DFT results

Sn2Ge5Si (space group P1)
functional: PBEsol
density of states within about 0.4 eV of the Fermi level: 0.083 states/eV per atom

Zn2Cu2Ca3Sb4 (space group P-3m1), neutral Zn_Cu center, relative to the pure elements, supercell of 44 atoms
functional: r²SCAN
formation energy: 0.62 eV

WMo3S2Te6 (space group Cm), neutral Te vacancy (site 5 of 6), 24-atom cell, from the pure elements
functional: rev-vdW-DF2
remark: doubtful: it includes the strain energy of another functional's geometry
formation energy: 2.85 eV

Ag2PdF5(110) surface (space group C2/c), 9.6-Å-thick slab
functional: BLYP
electron affinity: 5.21 eV

Pt3Ag2 (space group R-3m), (10-11) surface, 4.8 Å film
functional: PBEsol
surface energy: 1.83 J/m²

ZnCd5S4Te2 (space group P3m1)
functional: r²SCAN
lattice constant a: 4.256 Å
lattice constant c: 20.98 Å

Hg3STe2(100) surface (space group I-4m2), 8.9-Å-thick slab
functional: HSE06
calculated smallest direct gap: 1.105 eV

PbBa2B6O12 (space group R-3), neutral V_B center, relative to the pure elements, supercell of 42 atoms
functional: HSE06
formation energy: 9.52 eV

half-Heusler MgLiN(110) surface, 7.0-Å-thick slab
functional: evGW0@r²SCAN
calculated band gap: 3.19 eV
experiment: bulk MgLiN (alloy, Fm-3m): band gap 3.3 eV

ZnCa3N (space group Pm-3m), As_N center, 1-in-8 replacement
functional: r²SCAN
lattice constant a: 4.949 Å
mean distance from the doped site to its 6 nearest neighbours: 2.739 Å
change in volume per atom: 5.003 %

MnPdCo5Ni (space group Amm2)
functional: PET-OMat-S (machine-learned potential)
shear modulus (Hill average): 69.47 GPa
Young's modulus (Hill average): 177.8 GPa
highest zone-centre vibration of the computed cell: 271.1 cm⁻¹
energy of mixing from MnPdNi6 and MnPdCo6 in the P-6m2 structure: 2.300 meV/atom
Poisson's ratio (Hill average): 0.280
longitudinal speed of sound in a polycrystal: 4.989 km/s

Ti2Ge (space group P4/nmm), neutral H interstitial, 24-atom cell, Ti-rich
functional: HSE06
remark: doubtful: it includes the strain energy of another functional's geometry
formation energy: -0.81 eV

CaSrSb2O2Se3 (space group Cm)
functional: r²SCAN
hole mass (harmonic mean over directions): 0.316 m_e
median energy of the optical transitions: 2.946 eV

Co2Y2Mg3 (space group Cmmm)
functional: r²SCAN
remark: doubtful: it includes the strain energy of another functional's geometry
formation energy: -0.06 eV per atom

Ca2NbNi3As4 (space group C222)
functional: OFR2
density of states within about 0.4 eV of the Fermi level: 0.494 states/eV per atom

β1-Cu3Al (space group Fm-3m), Pb substituting for Al, 1 in 8
functional: SG4
density of states within about 0.4 eV of the Fermi level: 0.278 states/eV per atom

Ga4InAsSb4 (space group Cm), neutral V_Ga center (site 4 of 4), 30-atom host supercell
functional: r²SCAN
mean outward shift of the defect site's first shell of neighbours: -0.219 Å
largest shift of a host atom: 0.510 Å

Mo3V(010) surface (space group Immm), 10.9-Å-thick slab
functional: HSE12s
work function: 4.62 eV

CaPtPb2O6 (space group Cmmm), neutral H interstitial, 30-atom cell
functional: r²SCAN+SOC
density of states within about 0.4 eV of the Fermi level: 0.094 states/eV per atom

Mn2Al5 (space group R-3m), neutral Al vacancy (11-fold site), 28-atom cell
functional: r²SCAN
remark: doubtful
spin polarisation near the Fermi level: -45.27 %
net spin moment of the cell: 15.55 μB
largest spin moment on one atom: 2.614 μB

Ti3Ru3IrPt2Sn3 (space group Imm2)
functional: PBEsol
longitudinal speed of sound in a polycrystal: 5.185 km/s
transverse speed of sound in a polycrystal: 2.632 km/s
elastic Debye temperature: 351.9 K

Bi2Sc2La2P (space group I4/mmm)
functional: r²SCAN
volume: 28.8 Å³ per atom

CaSrSi (space group F-43m)
functional: HSE12s
calculated smallest direct gap: 0.835 eV

Al5Si (space group P31m), Ge_Si center, 1-in-12 replacement
functional: r²SCAN
mean distance from the doped site to its 12 nearest neighbours: 2.839 Å
change in volume per atom: 0.426 %